DFT results

Compound & Symmetry & System & Functional & Result & expt. \\
\hline
Ca$_{3}$Sr$_{3}$GeO$_{8}$ & C2/m, No. 12 & -3% biaxial strain in the (001) plane & r2SCAN+D3(BJ) & E$_{strain}$ 23.38 meV per atom; average in-plane stress (σ$_{xx}$ + σ$_{yy}$)/2 (tensile > 0) -8.814 GPa & - \\
TiAl2Si & I4/mmm & - & PBEsol & formation energy from the elements -0.45 eV atom⁻¹ & - \\
SnHfS$_{4}$ & P3m1, No. 156 & +1.5% biaxial strain in the (0001) plane, other dimensions held & HSE06+D3(BJ) & computed direct gap E$_{g}$,dir 2.710 eV & - \\
zircon VLuO$_{4}$ & - & - & HSE06 & computed bandgap 4.48 eV & band gap = 3.87 eV (luminescence excitation spectra) \\